First-principles data

* CaO4Ra3 (Cmmm): HISS+SOC average volume per atom 20.7 Å³/atom
* ordered ZnSe0.2Te0.8 (I-4): Stillinger-Weber (force field) Hill-averaged shear modulus GH 24.67 GPa, E_VRH 65.34 GPa, elastic stiffness c11 92.61 GPa, elastic stiffness c12 46.69 GPa, elastic stiffness c13 48.24 GPa, elastic stiffness c33 86.54 GPa
* Ba2BiNbO6 (R-3): MN12-SX calculated smallest valence-to-conduction band gap at the same k-point 3.456 eV; vs experiment: Ba2BiNbO6 (double perovskite, R-3): smallest direct gap 3.24 eV (film, UV-vis transmission and reflection)
* α-molybdenum monoboride: DFT-PBEsol minimum optical phonon frequency ω_min at the Γ point (imaginary modes negative) 164.4 cm^-1
* Ag5Ba2SSbSe5 (Cm): DD-RSH-CAM+SOC calculated energy gap 1.57 eV
* Br6CdRhTl (P312), keeping the TlCdRhCl6 lattice: PET-MAD-S 1.6 (machine-learned potential) (remark: without LO-TO splitting) highest phonon wavenumber at q = 0 (without LO–TO splitting) 255 cm^-1
* Pd2Ti (Immm): DFT (r2SCAN) electron-phonon resistivity at 300 K 12.5 μΩ·cm
* NiC2N2S2 (P-1): r2SCAN+rVV10 net spin moment 0.00 μB per atom
* silver aluminium selenide (P3m1), ε_[1-100] = -1.5%, uniaxial: revTPSS strain energy 1.233 meV/atom, axial stress under uniaxial loading (tensile positive) -1.258 GPa
* AgBa2 (I4/mmm): DFT-PBEsol E_f -0.16 eV atom⁻¹
* CdPd2Pt (P4/mmm): r2SCAN-L mean density of states in a window of roughly ±0.2 eV centred on EF 0.895 states/eV per atom, average vF 3.613 10⁵ m/s
* ordered Hg0.4Zn0.6S0.2Se0.8 (R3m): PET-OMAD-S (machine-learned potential) incompressibility 58 GPa
* Cs2TaOBr5 (I4mm): TM E_f -1.82 eV atom⁻¹
* Mg2PbS4Sn (P2/m): MACE-MPA-0 (machine-learned potential) average volume per atom 22.0 Å³/atom
* BaGaSi (Pmmm): DFT-PBEsol mean density of states in a window of roughly ±0.2 eV centred on EF 0.499 states/eV per atom, unscreened plasma energy averaged over polarisation directions 3.164 eV, (ρλ)_avg over directions 23.26 10⁻¹⁶ Ω m²
* In3Pd2 (P-3m1), uniaxial strain ∥ [11-20]: +2%, transverse dimensions constant: HISS calculated energy gap 0.00 eV